W3MoCu2Al10 (space group P4/mmm), -1% biaxial strain in the (001) plane; r2SCAN meta-GGA; computed Eg: 0.00 eV
orthorhombic ZrHf3O8 (space group No. 38), biaxial ε∥ = +2%, (001) plane; HSE06 hybrid DFT; computed Eg: 5.69 eV
36H-SiC (space group No. 156); HSE06 hybrid DFT; computed Eg: 2.72 eV [lab value: SiC (6H): band gap = 3.02 eV (at low temperature)]
orthorhombic In2SnGeGa2Se6 (space group No. 38), biaxial ε∥ = +2.25%, (001) plane; HSE06 hybrid DFT; computed Eg: 0.00 eV
CuPS3 (space group P42/mnm), at 4 GPa; N12-SX; computed Eg: 2.24 eV [lab value: CuPS3 (P42/mnm) at ambient pressure: band gap = 2.2 eV (298 K, UV-vis diffuse reflectance)]
monoclinic TaHf3S2Te5Se (space group No. 6), under biaxial strain of +3% in the (010) plane, other dimensions fixed; HSE06+D3(BJ); computed Eg: 0.00 eV
hexagonal NiPtFe4 (space group No. 191), biaxial ε∥ = -1%, (0001) plane; PBEsol+DMFT; computed Eg: 0.00 eV
hexagonal VSi2, biaxial ε∥ = +1%, (11-20) plane; DFT (PBEsol); computed Eg: 0.00 eV [lab value: unstrained VSi2 (P6222): band gap = 0 eV (a metal, no gap)]